How well do first-principles methods describe C6H4ClIO2S (P21/c)?

Volume: experiment: 14.19 Å³/atom (93 K, diffraction) | calculated: r2SCAN+rVV10 13.73 Å³/atom